Computed values

Q: What does HSE give for Ba1 Cs1 I3 in Cmcm?
A: The calculated smallest valence-to-conduction band gap at the same k-point is 4.879 eV.

Task: estimate the GGA-PBEsol result for Ca1 Ge1 O7 Si1 Ti1 in P1 (lattice parameters set to CaZrSiGeO$_7$ values).
Answer: calculated smallest valence-to-conduction band gap at the same k-point 2.843 eV

Q: What does r²SCAN give for K2Ge2H4ICl in Pm?
A: The calculated smallest valence-to-conduction band gap at the same k-point is 2.815 eV.

Task: estimate the HSE result for Al4 As5 In2 Sb1 in P3m1.
Answer: calculated smallest valence-to-conduction band gap at the same k-point 1.048 eV

Task: estimate the evGW@r2SCAN result for Ge1 Li2 Se4 Sn1 in I$\bar{4}$2m.
Answer: calculated smallest valence-to-conduction band gap at the same k-point 2.215 eV

Q: What does r2SCAN+D3(BJ) give for C16H11IO in P1?
A: The calculated smallest valence-to-conduction band gap at the same k-point is 2.257 eV.

Q: What does GGA-PBEsol give for Al2 As2 In3 Sb3 in Cm (P = 1 GPa)?
A: The calculated smallest valence-to-conduction band gap at the same k-point is 0.168 eV.

Task: estimate the HISS result for SiSe2 in P-3m1.
Answer: calculated smallest valence-to-conduction band gap at the same k-point 1.995 eV

Q: What does TASK give for Ge1 Hf1 O3 in Pm$\bar{3}$m (P = 3 GPa)?
A: The calculated smallest valence-to-conduction band gap at the same k-point is 2.711 eV.

Q: What does GW (G0W0@r2SCAN) give for B2 N3 Sc1 in P6$_3$/m?
A: The calculated smallest valence-to-conduction band gap at the same k-point is 3.242 eV.

Experiment gives unstrained SnO2 (rutile, P42/mnm) a band gap of 3.5 eV.
Q: What does DD-r2SCANH give for rutile SnO$_2$ (+2.25% shear, axes [110] and [001])?
A: The calculated smallest valence-to-conduction band gap at the same k-point is 3.841 eV.

Task: estimate the GW (G0W0@HSE06) result for Ge2 Sb1 Sc1 Te5 in P3m1 (P = 3 GPa) (remark: doubtful).
Answer: calculated smallest valence-to-conduction band gap at the same k-point 0.418 eV

Q: What does N12-SX give for PbBi2Te2Se2 in P2/m (-1.5% uniaxial strain along [100])?
A: The calculated smallest valence-to-conduction band gap at the same k-point is 0.803 eV.

Q: What does HSE06+D3 give for Hf4 S3 Se5 in Pm (Pm-ordered, unlike-pair fraction 50%)?
A: The calculated smallest valence-to-conduction band gap at the same k-point is 1.198 eV and the energy relative to the Pm ordering with 54% unlike pairs is 0.347 meV atom⁻¹.

Q: What does HSE give for Rb2GeClBr5 in I4mm?
A: The calculated smallest valence-to-conduction band gap at the same k-point is 2.127 eV.

Task: estimate the revTPSS result for Mg2 O8 Sb2 Sr1 in R$\bar{3}$ (+1.5% equibiaxial strain in (0001)).
Answer: calculated smallest valence-to-conduction band gap at the same k-point 2.230 eV

Task: estimate the rev-vdW-DF2 result for Ga3 In5 Se4 Te4 in P3m1 (-1.5% equibiaxial strain in (0001)) (remark: doubtful: the gap is so narrow that the bands may be crossed or inverted).
Answer: calculated smallest valence-to-conduction band gap at the same k-point 0.058 eV

Q: What does r2SCAN+D3(BJ) give for Ca1 S3 Sb1 in R$\bar{3}$?
A: The calculated smallest valence-to-conduction band gap at the same k-point is 2.015 eV.

Task: estimate the r2SCAN+D3(BJ) result for C$_4$H$_{10}$N$_4$O$_2$ in P2$_1$/c (+1.8% shear, axes [010] and [001]).
Answer: calculated smallest valence-to-conduction band gap at the same k-point 4.803 eV

Task: estimate the HSE06+D3(BJ) result for C8H6I4 in P-1 (at 6 GPa).
Answer: calculated smallest valence-to-conduction band gap at the same k-point 3.107 eV and directional harmonic mean hole mass ⟨1/m$_h$*⟩⁻¹ 0.719 mₑ

Q: What does r²SCAN give for Mg3ZnS2Se2 in P3m1 (on the lattice of Cd3ZnS2Se2)?
A: The calculated smallest valence-to-conduction band gap at the same k-point is 2.349 eV.

Task: estimate the r²SCAN result for NaF5 in I41/amd (at 10 GPa).
Answer: calculated smallest valence-to-conduction band gap at the same k-point 1.205 eV

Q: What does r²SCAN give for Ba3 O24 Sr5 Ti8 in P4/mmm (+1.5% equibiaxial strain in (110))?
A: The calculated smallest valence-to-conduction band gap at the same k-point is 2.156 eV.

Q: What does PBE0 give for Ge1 Pb4 Se3 Te2 in R$\bar{3}$m (lattice parameters set to Pb$_4$SnSe$_3$Te$_2$ values)?
A: The calculated smallest valence-to-conduction band gap at the same k-point is 1.346 eV.

Q: What does HSE give for Al1 Ga1 In2 Se4 in P1 (-0.8% equibiaxial strain in (010))?
A: The calculated smallest valence-to-conduction band gap at the same k-point is 1.292 eV.

Experiment gives CdSiAs2 (I-42d) a band gap of 1.55 eV (chalcopyrite, at Γ).
Task: estimate the r²SCAN result for chalcopyrite CdSiAs$_2$.
Answer: calculated smallest valence-to-conduction band gap at the same k-point 1.082 eV

Q: What does M06-2X give for Al2 P1 Sb1 in I$\bar{4}$2d (under uniaxial strain of -1.6% in the [100] direction)?
A: The calculated smallest valence-to-conduction band gap at the same k-point is 3.757 eV.

Task: estimate the PBE0 result for F in Fmmm (P = 6 GPa).
Answer: calculated smallest valence-to-conduction band gap at the same k-point 6.050 eV

Q: What does HSE06+D3 give for C1 I1 N1 in P4/nmm?
A: The calculated smallest valence-to-conduction band gap at the same k-point is 5.745 eV.

Experimentally, GaTe0.5Se0.5 (alloy, monoclinic, C2/m) has a band gap of 1.8 eV (nanostructure, photoluminescence).
Task: estimate the HSE06@PBE result for Ga2 Se1 Te1 in P6$_3$mc ((0001) biaxial strain, ε$_∥$ = +1.6%, ε$_⊥$ = 0).
Answer: calculated smallest valence-to-conduction band gap at the same k-point 0.795 eV

Task: estimate the WC result for Ag1 O8 S2 Y1 in C2/m (lattice parameters set to AgInS$_2$O$_8$ values).
Answer: calculated smallest valence-to-conduction band gap at the same k-point 3.684 eV

Task: estimate the revTPSS result for AgCdHgBSe4 in I-4.
Answer: calculated smallest valence-to-conduction band gap at the same k-point 0.195 eV